{"formula": "CaPbTi2O6", "sg": "P4mm", "xc": "SevenNet-l3i5+D3(BJ) (machine-learned potential)", "energy of formation [eV per atom]": -2.77}
{"formula": "L10 PdFe", "sg": "P4/mmm", "xc": "r2SCAN+rVV10", "net moment [μB per atom]": 1.75, "measured": "PdFe (alloy, Fm-3m): saturation moment per atom = 1.685 μB (magnetic induction)"}
{"formula": "CaS3", "sg": "Pmm2", "case": "pressurized to 0.5 GPa", "xc": "optB86b-vdW", "remark": "doubtful: the k-mesh, or the interpolation on it, may be too coarse", "volume [Å³ per atom]": 21.1}
{"formula": "Tl2SbBi", "sg": "P4/mmm", "xc": "PBEsol", "volume [Å³ per atom]": 29.0}